Simulation summary

According to WC, BaCaSn₂Te₄ [P2/m] has a theoretical band gap of 1.0 eV.

At the vdW-DF-C09 level, InGaN₂ [P3m1] (pressurized to 6 GPa) shows a theoretical band gap of 0.4 eV. As measured, In0.5Ga0.5N (alloy, wurtzite, P63mc) has a band gap of 1.75 eV (film, 295 K, optical absorption).